Computed values

* Sr2PdO3 (Immm), +2% uniaxial strain along [001]: DFT (r2SCAN) volume 15.3 Å³ per atom [experimental value: unstrained Sr2PdO3 (Immm): volume 15.05 Å³/atom (diffraction)]
* W2MoSi4Ge2 (C2): PET-OMAD-S (machine-learned potential) volume 13.8 Å³ per atom
* Mn2Fe3PdNi4 (P4mm): SevenNet-0 (machine-learned potential) volume 12.0 Å³ per atom
* cubic K2TeCl6: DFT-PBE volume 31.2 Å³ per atom [experimental value: volume 28.96 Å³/atom (diffraction)]
* terbium nickel silicide (Tb2Ni12Si7) (P-6): DFT-PBE volume 12.9 Å³ per atom
* zirconium selenide (ZrSe2) (P-3m1), at 2 GPa: GFN1-xTB (tight binding) (remark: doubtful: it relaxed to a cell whose proportions differ from the given one's by over 8%) volume 23.4 Å³ per atom
* intermetallic BaSrPt10 (P6/mmm): DFT-PBE volume 19.4 Å³ per atom
* Si2GeSn (P3m1), -3% biaxial strain in the (0001) plane: DFT (r2SCAN) volume 23.0 Å³ per atom
* intermetallic La2Ni2Ga3Al (Amm2): DFT-PBE volume 20.4 Å³ per atom
* intermetallic AlWMo2 (P2/m), +1.6% biaxial strain in the (100) plane: DFT-PBEsol volume 15.5 Å³ per atom
* zinc-blende CdS: DFT (LDA) volume 23.7 Å³ per atom [experimental value: volume 24.81 Å³/atom (diffraction)]
* SnGeSi6 (P-42m), +0.75% uniaxial strain along [110]: GFN1-xTB (tight binding) volume 23.4 Å³ per atom
* orthorhombic perovskite BaTiO3, at 3 GPa: rigid-ion Morse (force field) (remark: doubtful) volume 12.6 Å³ per atom [experimental value: BaTiO3 (Amm2) at ambient pressure: volume 12.87 Å³/atom (diffraction)]
* SnSi3C2Ge2 (Cm): PET-MAD-S 1.6 (machine-learned potential) (remark: doubtful: it relaxed to a cell whose proportions differ from the given one's by over 8%) volume 16.0 Å³ per atom
* Hg2STe (P3m1), +1% biaxial strain in the (0001) plane: AM05 volume 31.3 Å³ per atom
* CuSe (P4/nmm), -1.5% uniaxial strain along [100]: PBE+D3(BJ) volume 17.9 Å³ per atom [experimental value: unstrained CuSe (P63/mmc): volume 19.31 Å³/atom (diffraction)]
* intermetallic TiZn (R-3m): DFT-PBE volume 16.0 Å³ per atom
* W3MoGeSi7 (Amm2), -3% biaxial strain in the (010) plane: PET-OMat-S (machine-learned potential) volume 13.3 Å³ per atom
* Fe2PCl (P-4m2): DFT-PBE volume 15.1 Å³ per atom
* strontium hafnium manganese oxide (Sr2HfMnO6) (P4/mmm): PET-OMat-S (machine-learned potential) (remark: not the ground state) volume 13.1 Å³ per atom
* Cs2IBr (Fm-3m), +1.6% biaxial strain in the (001) plane: SevenNet-0 (machine-learned potential) volume 48.1 Å³ per atom
* SnWO5 (Pm): DFT-PBE volume 14.1 Å³ per atom
* RuCoSi2 (P21), -3% biaxial strain in the (001) plane: MACE-MPA-0 (machine-learned potential) volume 11.7 Å³ per atom
* In5PAs3Sb (R3m): DFT-PBEsol volume 28.9 Å³ per atom
* lead tin telluride (PbSnTe2) (R-3m): PET-OMAD-S (machine-learned potential) volume 32.2 Å³ per atom
* rubidium potassium sulfide (RbKS3) (Cmc21), -1.5% uniaxial strain along [001]: DFT-PBEsol volume 27.3 Å³ per atom
* PbGeSi2N4O2 (P1): MACE-MPA-0 (machine-learned potential) volume 14.5 Å³ per atom
* tungsten hafnium oxide (WHfO4) (P2/c): MACE-MPA-0 (machine-learned potential) (remark: doubtful: it relaxed to a cell whose proportions differ from the given one's by over 8%) volume 12.5 Å³ per atom
* Bi4P2Te5Se (P3m1): DFT-PBEsol volume 29.0 Å³ per atom
* KNO2 (Cm): revPBE+D3(BJ) volume 19.5 Å³ per atom [experimental value: volume 18.41 Å³/atom (diffraction)]
* indium gallium nitride (InGa5N6) (Cm): WC volume 12.2 Å³ per atom
* SrAsNO2 (P4/mmm): DFT (LDA) volume 11.4 Å³ per atom